Relaxed structures from a DFT study of interstitial Ni in GaAs (F-43m)

They can include metastable forms and reference structures, such as a clean host or a free molecule. Learned potentials proposed many of the starting structures, and made any amorphous part.

A periodic cell (As27Ga27Ni), relaxed in r2SCAN:
55
Lattice="-8.502 0 8.502 0 8.502 8.502 -8.502 8.502 0" pbc="T T T"
Ga -2.836 2.818 0.034
Ga -2.855 5.676 2.844
Ga -5.665 2.816 2.865
Ga -0.019 2.845 2.861
Ga -11.318 8.482 2.883
As -4.256 4.253 4.268
As -7.028 7.113 4.275
As -9.917 9.925 4.282
Ni -9.068 6.221 5.089
Ga -2.836 2.844 5.676
Ga -5.66 5.671 5.688
Ga -8.492 8.538 5.71
Ga -2.856 8.496 5.674
Ga -5.664 11.33 5.694
Ga -8.517 14.159 5.686
As -7.137 4.277 7.063
As -4.253 7.084 7.113
As -12.799 9.946 7.066
As -7.069 9.922 7.129
As -9.922 12.744 7.114
As -9.927 7.097 7.16
Ga -5.712 2.864 8.483
Ga -8.513 5.669 8.542
Ga -11.403 8.543 8.492
Ga -5.663 8.493 8.541
Ga -0.03 8.485 8.505
Ga -8.501 11.332 8.532
Ga -11.339 14.17 8.517
Ga -5.674 14.163 8.513
As -9.934 4.253 9.946
As -12.773 7.093 9.926
As -15.636 9.948 9.897
As -9.94 9.908 9.917
As -7.073 12.742 9.95
As -12.79 12.767 9.912
As -9.926 15.581 9.934
As -7.092 7.084 9.95
As -4.24 9.902 9.962
Ga -14.206 8.55 11.287
Ga -8.529 8.495 11.348
Ga -11.401 11.315 11.295
Ga -8.503 14.157 11.321
Ga -14.187 14.17 11.365
As -9.953 12.672 12.742
As -9.934 7.077 12.772
As -12.782 9.907 12.755
As -7.103 9.907 12.764
As -15.59 12.745 12.782
As -12.771 15.584 12.778
Ga -5.699 8.488 14.176
Ga -8.529 11.307 14.179
Ga -11.368 14.152 14.176
As -9.943 9.905 15.603
As -12.744 12.742 15.618
As -15.602 15.576 15.605

A periodic cell (As27Ga27Ni), relaxed in r2SCAN with forces of up to 0.20 eV/Å left:
55
Lattice="-8.502 0 8.502 0 8.502 8.502 -8.502 8.502 0" pbc="T T T"
Ga -2.854 0.056 2.865
Ga -5.693 2.877 2.851
Ga -0.007 2.873 2.867
Ga -5.677 8.543 2.865
As -7.12 7.046 4.24
As -4.262 4.288 4.265
As -9.936 9.968 4.279
Ni -6.155 8.98 5.251
Ga -5.686 0.043 5.689
Ga -8.526 2.878 5.683
Ga -2.865 2.866 5.682
Ga -11.351 5.713 5.703
Ga -5.695 5.681 5.676
Ga -8.522 8.547 5.68
Ga -5.712 11.404 5.699
As -7.111 4.288 7.109
As -9.918 7.135 7.108
As -4.313 7.176 7.059
As -12.772 9.96 7.111
As -9.975 12.831 7.08
As -7.127 10.006 7.183
Ga -8.499 0.052 8.532
Ga -11.347 2.886 8.528
Ga -5.701 2.867 8.517
Ga -14.17 5.718 8.535
Ga -8.514 5.713 8.529
Ga -2.893 5.753 8.489
Ga -11.349 8.543 8.523
Ga -5.692 8.569 8.538
Ga -8.594 11.445 8.538
As -9.924 4.294 9.949
As -7.106 7.139 9.943
As -4.259 9.973 9.947
As -12.804 12.83 9.91
As -7.107 12.801 9.934
As -9.963 15.652 9.917
As -12.755 7.134 9.961
As -15.589 9.96 9.957
As -9.955 9.972 9.95
Ga -11.385 11.428 11.312
Ga -8.586 14.193 11.306
Ga -11.34 5.707 11.364
Ga -5.694 5.731 11.364
Ga -8.522 8.557 11.357
As -9.924 7.132 12.776
As -12.712 9.988 12.799
As -7.101 9.966 12.777
As -15.607 12.811 12.773
As -9.959 12.79 12.774
As -12.764 15.634 12.78
Ga -8.509 5.723 14.192
Ga -11.317 8.553 14.198
As -9.918 9.971 15.629
As -12.77 12.796 15.615
As -15.594 15.632 15.62

A periodic cell (As27Ga27Ni, charge +1, net moment 1 μB), relaxed in HSE06 with forces of up to 0.11 eV/Å left:
55
Lattice="-8.502 0 8.502 0 8.502 8.502 -8.502 8.502 0" pbc="T T T"
Ga -2.782 2.778 0.004
Ga -2.768 0.026 2.743
Ga -0.024 2.78 2.758
Ga -2.853 5.656 2.835
Ga -5.68 8.473 2.831
As -4.261 4.239 4.244
As -7.095 7.063 4.245
As -9.917 9.911 4.247
Ga -11.252 5.702 5.641
Ga -8.513 8.475 5.649
Ga -5.688 0.022 5.672
Ga -2.845 2.828 5.654
Ga -5.678 5.65 5.659
Ga -0.045 5.669 5.679
Ga -2.852 8.475 5.661
Ga -5.716 11.197 5.683
As -7.09 4.235 7.073
As -9.918 7.094 7.109
As -4.263 7.062 7.077
As -12.753 9.916 7.076
As -7.135 9.871 7.119
As -9.938 12.736 7.082
Ga -5.676 2.82 8.481
Ga -8.502 5.644 8.485
Ga -2.85 5.648 8.485
Ga -11.359 8.502 8.507
Ga -5.668 8.473 8.493
Ga -0.002 8.485 8.484
Ga -8.529 11.334 8.509
Ga -5.699 14.173 8.526
As -9.93 4.256 9.909
As -12.76 7.073 9.917
As -7.125 7.094 9.903
As -15.575 9.889 9.896
As -9.94 9.913 9.921
As -4.27 9.914 9.899
As -12.762 12.733 9.901
As -7.098 12.735 9.917
As -9.906 15.548 9.889
Ga -5.662 5.698 11.241
Ga -8.526 8.503 11.34
Ga -11.357 11.327 11.337
Ga -5.674 11.331 11.331
Ga -8.502 14.149 11.332
As -9.935 7.075 12.743
As -12.764 9.888 12.743
As -7.094 9.914 12.738
As -9.917 12.732 12.742
As -12.733 15.665 12.726
As -15.659 12.71 12.76
Ni -13.615 13.585 13.604
Ga -8.5 11.323 14.161
As -9.914 9.889 15.558
As -12.777 12.714 15.637
As -15.593 15.574 15.573

A periodic cell (As27Ga27Ni), relaxed in HSE06:
55
Lattice="-8.502 0 8.502 0 8.502 8.502 -8.502 8.502 0" pbc="T T T"
Ga -5.67 5.671 0.025
Ga -5.659 2.826 2.837
Ga -8.487 5.653 2.845
Ga -2.831 5.661 2.836
Ga -5.659 8.491 2.844
Ga -8.496 11.297 2.807
As -9.919 9.908 4.249
As -4.25 4.252 4.255
As -7.084 7.086 4.258
Ga -5.675 0.013 5.677
Ga -8.492 2.832 5.668
Ga -2.833 2.829 5.661
Ga -11.289 5.67 5.679
Ga -5.67 5.667 5.673
Ga -0.021 5.678 5.676
Ga -8.503 8.502 5.671
Ga -2.838 8.493 5.666
Ga -5.677 11.29 5.678
As -7.088 4.255 7.091
As -9.922 7.1 7.1
As -4.255 7.088 7.089
As -12.751 9.924 7.084
As -7.101 9.925 7.102
As -9.926 12.75 7.085
Ga -5.664 2.834 8.493
Ga -8.509 5.668 8.508
Ga -2.841 5.659 8.489
Ga -11.343 8.514 8.514
Ga -5.67 8.506 8.504
Ga -8.515 11.347 8.516
Ga -2.802 11.298 8.505
As -9.913 4.241 9.923
As -12.746 7.086 9.929
As -7.102 7.103 9.918
As -15.567 9.901 9.91
As -9.937 9.938 9.937
As -4.242 9.905 9.925
As -7.08 12.746 9.93
As -12.758 12.756 9.902
As -9.897 15.554 9.905
Ga -5.681 5.677 11.284
Ga -8.514 8.516 11.342
Ga -11.297 16.981 11.302
Ga -11.361 11.36 11.36
As -15.649 12.762 12.75
As -9.925 7.09 12.752
As -12.757 9.906 12.762
As -7.082 9.922 12.755
As -9.901 12.751 12.761
As -12.754 15.644 12.753
Ni -13.53 13.533 13.529
As -9.903 9.901 15.577
As -15.574 15.573 15.585
As -12.747 12.754 15.653
Ga -16.99 16.987 16.997

A periodic cell (As27Ga27Ni, charge +2), relaxed in HSE06:
55
Lattice="-8.502 0 8.502 0 8.502 8.502 -8.502 8.502 0" pbc="T T T"
Ga -5.704 5.702 0.034
Ga -2.758 0.043 2.727
Ga -2.852 5.66 2.835
Ga -5.686 8.469 2.829
As -4.26 4.243 4.242
As -7.096 7.06 4.25
As -9.919 9.911 4.257
Ga -11.23 5.7 5.591
Ga -8.51 8.476 5.642
Ga -5.698 0.037 5.683
Ga -2.85 2.838 5.654
Ga -5.68 5.647 5.661
Ga -0.054 5.701 5.687
Ga -2.852 8.472 5.668
Ga -5.694 11.198 5.656
As -7.093 4.233 7.075
As -9.932 7.074 7.107
As -4.27 7.06 7.077
As -12.75 9.914 7.076
As -7.129 9.881 7.116
As -9.937 12.735 7.08
Ga -11.282 2.801 8.491
Ga -5.688 2.81 8.47
Ga -8.496 5.644 8.482
Ga -2.856 5.653 8.477
Ga -11.356 8.508 8.504
Ga -5.662 8.473 8.494
Ga -0.014 8.497 8.493
Ga -8.529 11.347 8.51
As -9.934 4.256 9.909
As -12.752 7.082 9.922
As -7.121 7.077 9.916
As -15.583 9.886 9.903
As -9.935 9.914 9.92
As -4.276 9.917 9.896
As -12.759 12.703 9.886
As -7.094 12.734 9.916
As -9.917 15.531 9.9
Ga -5.61 5.7 11.214
Ga -8.508 2.809 11.252
Ga -8.523 8.507 11.34
Ga -11.357 11.322 11.338
Ga -5.674 11.338 11.336
Ga -8.495 14.153 11.335
As -9.941 7.083 12.737
As -12.755 9.863 12.733
As -7.091 9.912 12.735
As -9.899 12.704 12.738
As -15.662 12.719 12.807
As -12.768 15.612 12.767
Ni -13.614 13.552 13.601
Ga -8.49 11.312 14.17
As -9.922 9.888 15.563
As -12.819 12.723 15.639
As -15.604 15.584 15.588

A periodic cell (As27Ga27Ni, charge +2), relaxed in HSE06 with forces of up to 0.12 eV/Å left:
55
Lattice="-8.502 0 8.502 0 8.502 8.502 -8.502 8.502 0" pbc="T T T"
Ga -5.695 5.675 0.025
Ga -2.766 0.034 2.74
Ga -2.85 5.664 2.832
Ga -5.683 8.477 2.828
As -4.261 4.233 4.243
As -7.097 7.057 4.247
As -9.917 9.908 4.244
Ga -11.243 5.714 5.633
Ga -5.686 0.027 5.67
Ga -2.847 2.833 5.654
Ga -5.679 5.657 5.659
Ga -0.044 5.673 5.675
Ga -8.513 8.484 5.651
Ga -2.848 8.478 5.664
Ga -5.717 11.192 5.683
As -7.091 4.23 7.075
As -9.921 7.088 7.111
As -4.266 7.055 7.078
As -12.754 9.909 7.079
As -7.136 9.869 7.121
As -9.936 12.724 7.081
Ga -5.679 2.825 8.481
Ga -8.502 5.648 8.485
Ga -2.844 5.655 8.48
Ga -11.36 8.513 8.511
Ga -5.67 8.48 8.494
Ga -8.537 11.335 8.518
As -9.93 4.246 9.908
As -12.758 7.068 9.919
As -7.125 7.087 9.908
As -15.579 9.88 9.893
As -9.955 9.912 9.939
As -4.269 9.91 9.898
As -12.758 12.728 9.891
As -7.098 12.723 9.916
As -9.901 15.546 9.883
Ga -5.653 5.708 11.233
Ga -8.52 2.79 11.264
Ga -8.529 8.512 11.343
Ga -5.675 11.336 11.333
Ga -8.498 14.157 11.325
Ga -11.368 11.344 11.351
As -9.938 7.069 12.742
As -12.762 9.866 12.743
As -7.097 9.908 12.74
As -9.905 12.728 12.74
As -12.728 15.671 12.721
As -15.663 12.703 12.764
Ni -13.624 13.589 13.61
Ga -8.5 11.327 14.164
As -9.913 9.88 15.562
As -12.783 12.71 15.639
As -15.586 15.561 15.566
Ga -8.495 8.484 16.977
Ga -11.29 11.29 17.001

A periodic cell (As27Ga27Ni, charge +3, net moment 1 μB), relaxed in HSE06:
55
Lattice="-8.502 0 8.502 0 8.502 8.502 -8.502 8.502 0" pbc="T T T"
Ga -2.846 2.846 0.014
Ga -0.075 0.088 0.052
Ga -5.644 5.658 0.075
Ga -2.808 0.088 2.785
Ga -0.07 2.823 2.788
Ga -5.668 2.857 2.86
Ga -8.491 5.68 2.872
Ga -2.852 5.671 2.859
Ga -5.673 8.498 2.869
As -4.256 4.245 4.276
As -7.082 7.076 4.28
As -9.921 9.907 4.29
Ga -5.66 0.139 5.702
Ga -8.502 2.857 5.694
Ga -2.843 2.855 5.679
Ga -11.287 5.657 5.72
Ga -5.673 5.668 5.689
Ga -0.107 5.682 5.698
Ga -8.495 8.498 5.689
Ga -2.856 8.498 5.693
Ga -5.647 11.291 5.717
As -7.086 4.245 7.105
As -9.91 7.088 7.119
As -4.26 7.066 7.102
As -12.724 9.924 7.141
As -7.098 9.897 7.117
As -9.924 12.716 7.132
Ga -5.683 2.855 8.519
Ga -8.502 5.67 8.51
Ga -2.847 5.691 8.516
Ga -11.321 8.502 8.544
Ga -5.669 8.498 8.507
Ga -8.487 11.335 8.542
As -9.945 4.261 9.918
As -7.103 7.087 9.918
As -15.573 9.907 9.943
As -4.282 9.925 9.919
As -12.733 12.716 9.94
As -9.921 15.558 9.942
As -12.746 7.088 9.954
As -9.909 9.908 9.955
As -7.093 12.744 9.955
Ga -5.664 5.683 11.255
Ga -8.5 8.504 11.364
Ga -11.323 11.335 11.378
As -9.945 7.087 12.76
As -12.748 9.899 12.767
As -7.101 9.931 12.762
As -15.592 12.645 12.776
As -9.91 12.744 12.771
As -12.684 15.58 12.787
Ni -14.663 14.649 13.7
As -9.944 9.925 15.581
As -12.764 12.751 15.602
As -15.581 15.58 15.68

A periodic cell (As27Ga27Ni, charge +2), relaxed in DD-RSH-CAM with forces of up to 0.13 eV/Å left:
55
Lattice="-8.502 0 8.502 0 8.502 8.502 -8.502 8.502 0" pbc="T T T"
Ga -2.755 2.765 0.011
Ga -5.71 5.689 0.043
Ga -2.754 0.05 2.728
Ga -2.855 5.656 2.837
Ga -5.689 8.464 2.83
As -4.262 4.245 4.245
As -7.096 7.062 4.25
As -9.916 9.92 4.253
Ga -11.174 5.713 5.644
Ga -8.506 8.479 5.636
Ga -5.701 0.03 5.684
Ga -2.849 2.837 5.655
Ga -5.681 5.647 5.663
Ga -0.063 5.69 5.692
Ga -2.851 8.467 5.67
Ga -5.715 11.154 5.68
As -7.091 4.229 7.074
As -9.907 7.111 7.127
As -4.268 7.062 7.077
As -12.746 9.911 7.067
As -7.138 9.882 7.122
As -9.939 12.739 7.083
Ga -5.684 2.802 8.468
Ga -8.495 5.631 8.478
Ga -2.854 5.653 8.482
Ga -11.364 8.514 8.518
Ga -5.653 8.48 8.486
Ga -8.537 11.345 8.517
Ga -8.508 16.976 8.489
As -9.929 4.261 9.909
As -12.753 7.079 9.922
As -7.144 7.116 9.888
As -15.579 9.878 9.89
As -9.952 9.932 9.933
As -4.272 9.925 9.896
As -12.764 12.713 9.882
As -7.099 12.737 9.919
As -9.914 15.542 9.897
Ga -8.53 2.768 11.234
Ga -5.665 5.715 11.152
Ga -8.538 8.517 11.346
Ga -11.367 11.332 11.349
Ga -5.674 11.339 11.334
Ga -8.5 14.152 11.336
As -9.941 7.081 12.736
As -12.759 9.867 12.738
As -7.085 9.911 12.73
As -9.898 12.713 12.745
As -12.754 15.614 12.746
As -15.664 12.72 12.774
Ni -13.622 13.571 13.606
Ga -8.488 11.305 14.169
As -9.908 9.879 15.562
As -12.787 12.721 15.645
As -15.594 15.573 15.577

A periodic cell (As27Ga27Ni, charge +2, net moment 2 μB), relaxed in DD-RSH-CAM with forces of up to 0.21 eV/Å left:
55
Lattice="-8.502 0 8.502 0 8.502 8.502 -8.502 8.502 0" pbc="T T T"
Ga -0.052 0.037 0.037
Ga -2.765 2.747 0.051
Ga -5.67 5.653 0.084
Ga -2.778 0.033 2.756
Ga -0.067 2.751 2.75
Ga -2.85 5.643 2.832
Ga -5.67 8.463 2.833
As -4.249 4.222 4.232
As -7.076 7.049 4.238
As -9.92 9.89 4.261
Ga -5.661 0.073 5.637
Ga -2.844 2.818 5.65
Ga -5.662 5.633 5.645
Ga -11.225 5.656 5.646
Ga -0.098 5.654 5.649
Ga -8.482 8.462 5.644
Ga -5.673 11.214 5.649
Ga -2.849 8.463 5.652
As -7.078 4.227 7.059
As -4.253 7.05 7.059
As -9.898 7.084 7.088
As -12.735 9.904 7.083
As -7.101 9.88 7.083
As -9.929 12.714 7.077
Ga -5.672 2.818 8.467
Ga -8.487 5.636 8.464
Ga -2.843 5.643 8.467
Ga -11.328 8.488 8.492
Ga -5.662 8.462 8.462
Ga -8.504 11.314 8.485
As -9.921 4.262 9.904
As -12.731 7.084 9.918
As -7.11 7.086 9.875
As -15.557 9.894 9.906
As -9.92 9.907 9.897
As -4.28 9.891 9.902
As -12.739 12.712 9.88
As -7.097 12.713 9.915
As -9.916 15.536 9.9
Ga -5.673 5.652 11.199
Ga -8.514 8.489 11.305
Ga -11.334 11.313 11.312
Ga -5.667 11.321 11.329
Ga -8.488 14.145 11.33
As -9.934 7.085 12.712
As -12.737 9.885 12.72
As -7.105 9.906 12.714
As -15.614 12.702 12.702
As -9.902 12.71 12.721
As -12.731 15.566 12.708
Ni -14.149 14.127 14.147
Ga -8.488 11.321 14.154
As -9.92 9.892 15.541
As -12.717 12.696 15.603
As -15.612 15.588 15.596

A periodic cell (As27Ga27Ni, charge +1, net moment 1 μB), relaxed in DD-RSH-CAM with forces of up to 0.15 eV/Å left:
55
Lattice="-8.502 0 8.502 0 8.502 8.502 -8.502 8.502 0" pbc="T T T"
Ga -2.771 2.757 0.013
Ga -2.757 0.025 2.737
Ga -0.029 2.758 2.75
Ga -2.851 5.655 2.831
Ga -5.681 8.473 2.828
As -4.26 4.24 4.242
As -7.092 7.064 4.245
As -9.918 9.912 4.243
Ga -8.512 8.474 5.647
Ga -5.675 0.033 5.656
Ga -2.847 2.826 5.654
Ga -5.678 5.649 5.66
Ga -11.249 5.709 5.682
Ga -0.046 5.652 5.662
Ga -2.846 8.473 5.663
Ga -5.73 11.182 5.704
As -7.092 4.235 7.074
As -9.912 7.109 7.121
As -4.262 7.065 7.075
As -12.753 9.92 7.083
As -7.146 9.869 7.128
As -9.937 12.731 7.08
Ga -5.676 2.826 8.488
Ga -8.504 5.637 8.485
Ga -2.845 5.652 8.483
Ga -11.36 8.513 8.519
Ga -5.665 8.474 8.492
Ga -8.542 11.33 8.522
Ga -5.68 14.152 8.529
As -9.927 4.247 9.91
As -12.758 7.074 9.917
As -7.141 7.111 9.893
As -15.578 9.875 9.88
As -9.966 9.937 9.948
As -4.264 9.91 9.901
As -7.1 12.731 9.919
As -12.766 12.753 9.902
As -9.89 15.556 9.872
Ga -5.705 5.708 11.231
Ga -8.539 8.514 11.341
Ga -5.673 11.329 11.331
Ga -8.502 14.153 11.329
Ga -11.38 11.348 11.36
As -9.936 7.074 12.739
As -7.101 9.921 12.735
As -15.674 12.7 12.723
As -9.919 12.751 12.749
As -12.715 15.689 12.698
As -12.772 9.881 12.754
Ni -13.643 13.614 13.629
Ga -8.507 11.327 14.161
As -15.555 15.543 15.539
As -9.899 9.876 15.562
As -12.74 12.697 15.656
Ga -16.975 16.958 16.956

A periodic cell (As27Ga27Ni), relaxed in DD-RSH-CAM:
55
Lattice="-8.502 0 8.502 0 8.502 8.502 -8.502 8.502 0" pbc="T T T"
Ga -5.67 5.671 0.025
Ga -5.659 2.826 2.837
Ga -8.487 5.653 2.845
Ga -2.831 5.661 2.836
Ga -5.659 8.491 2.844
Ga -8.496 11.297 2.807
As -9.919 9.908 4.249
As -4.25 4.252 4.255
As -7.084 7.086 4.258
Ga -5.675 0.013 5.677
Ga -8.492 2.832 5.668
Ga -2.833 2.829 5.661
Ga -11.289 5.67 5.679
Ga -5.67 5.667 5.673
Ga -0.021 5.678 5.676
Ga -8.503 8.502 5.671
Ga -2.838 8.493 5.666
Ga -5.677 11.29 5.678
As -7.088 4.255 7.091
As -9.922 7.1 7.1
As -4.255 7.088 7.089
As -12.751 9.924 7.084
As -7.101 9.925 7.102
As -9.926 12.75 7.085
Ga -5.664 2.834 8.493
Ga -8.509 5.668 8.508
Ga -2.841 5.659 8.489
Ga -11.343 8.514 8.514
Ga -5.67 8.506 8.504
Ga -8.515 11.347 8.516
Ga -2.802 11.298 8.505
As -9.913 4.241 9.923
As -12.746 7.086 9.929
As -7.102 7.103 9.918
As -15.567 9.901 9.91
As -9.937 9.938 9.937
As -4.242 9.905 9.925
As -7.08 12.746 9.93
As -12.758 12.756 9.902
As -9.897 15.554 9.905
Ga -5.681 5.677 11.284
Ga -8.514 8.516 11.342
Ga -11.297 16.981 11.302
Ga -11.361 11.36 11.36
As -15.649 12.762 12.75
As -9.925 7.09 12.752
As -12.757 9.906 12.762
As -7.082 9.922 12.755
As -9.901 12.751 12.761
As -12.754 15.644 12.753
Ni -13.53 13.533 13.529
As -9.903 9.901 15.577
As -15.574 15.573 15.585
As -12.747 12.754 15.653
Ga -16.99 16.987 16.997

A periodic cell (As27Ga27Ni, charge +3, net moment 1 μB), relaxed in DD-RSH-CAM with forces of up to 0.22 eV/Å left:
55
Lattice="-8.502 0 8.502 0 8.502 8.502 -8.502 8.502 0" pbc="T T T"
Ga -0.078 0.083 0.072
Ga -2.788 2.795 0.074
Ga -5.691 5.696 0.121
Ga -2.793 0.081 2.782
Ga -0.083 2.796 2.779
Ga -5.677 2.862 2.865
Ga -8.506 5.684 2.86
Ga -2.867 5.68 2.869
Ga -5.689 8.506 2.863
As -4.266 4.254 4.275
As -7.096 7.08 4.268
As -9.931 9.92 4.291
Ga -5.667 0.122 5.695
Ga -8.499 2.861 5.685
Ga -2.854 2.858 5.684
Ga -11.246 5.696 5.673
Ga -5.684 5.681 5.679
Ga -0.118 5.693 5.697
Ga -8.501 8.505 5.674
Ga -2.868 8.504 5.686
Ga -5.689 11.254 5.672
As -7.088 4.253 7.095
As -9.912 7.108 7.119
As -4.267 7.077 7.093
As -12.735 9.939 7.129
As -7.115 9.908 7.112
As -9.943 12.735 7.117
Ga -5.679 2.858 8.507
Ga -8.494 5.679 8.495
Ga -2.855 5.68 8.504
Ga -11.334 8.522 8.53
Ga -5.676 8.503 8.492
Ga -8.513 11.346 8.522
As -9.936 4.294 9.928
As -7.112 7.108 9.916
As -15.573 9.923 9.936
As -9.926 9.928 9.936
As -4.295 9.925 9.927
As -12.743 12.734 9.916
As -9.932 15.564 9.933
As -12.746 7.11 9.954
As -7.112 12.738 9.952
Ga -5.664 5.687 11.24
Ga -8.518 8.525 11.344
Ga -11.341 11.345 11.349
As -9.946 7.11 12.749
As -12.751 9.909 12.749
As -15.631 12.735 12.731
As -12.742 15.609 12.749
As -7.11 9.932 12.754
As -9.916 12.737 12.755
Ni -14.213 14.179 14.157
As -9.936 9.925 15.571
As -12.738 12.725 15.632
As -15.616 15.612 15.627

A periodic cell (As27Ga27Ni, charge +2, net moment 2 μB), relaxed in HSE06 with forces of up to 0.11 eV/Å left:
55
Lattice="-8.502 0 8.502 0 8.502 8.502 -8.502 8.502 0" pbc="T T T"
Ga -0.04 0.035 0.025
Ga -2.788 2.784 0.027
Ga -5.675 5.656 0.054
Ga -2.787 0.039 2.763
Ga -0.046 2.788 2.77
Ga -2.845 5.643 2.826
Ga -5.664 8.466 2.829
As -4.253 4.227 4.236
As -7.078 7.056 4.237
As -9.907 9.885 4.253
Ga -5.667 0.058 5.644
Ga -2.841 2.817 5.643
Ga -11.264 5.655 5.639
Ga -2.845 8.466 5.646
Ga -5.667 11.252 5.643
Ga -5.668 5.64 5.65
Ga -0.067 5.659 5.655
Ga -8.485 8.463 5.654
As -7.083 4.222 7.064
As -9.914 7.067 7.078
As -4.253 7.056 7.059
As -12.739 9.896 7.076
As -7.086 9.89 7.069
As -9.923 12.712 7.067
Ga -5.672 2.815 8.471
Ga -8.488 5.645 8.468
Ga -2.847 5.64 8.463
Ga -11.33 8.483 8.49
Ga -5.671 8.463 8.465
Ga -8.498 11.311 8.479
As -9.916 4.253 9.896
As -12.739 7.068 9.908
As -7.097 7.069 9.893
As -15.568 9.891 9.912
As -9.921 9.908 9.9
As -4.272 9.889 9.886
As -12.746 12.711 9.887
As -7.087 12.712 9.907
As -9.916 15.524 9.9
Ga -5.661 5.651 11.238
Ga -8.511 8.484 11.307
Ga -11.342 11.312 11.321
Ga -5.662 11.32 11.325
Ga -8.485 14.141 11.334
As -9.925 7.069 12.72
As -12.746 9.884 12.73
As -7.096 9.897 12.718
As -15.599 12.704 12.722
As -9.911 12.711 12.73
As -12.739 15.564 12.718
Ni -14.152 14.138 14.149
Ga -8.492 11.317 14.154
As -9.925 9.89 15.551
As -12.74 12.702 15.588
As -15.597 15.563 15.583
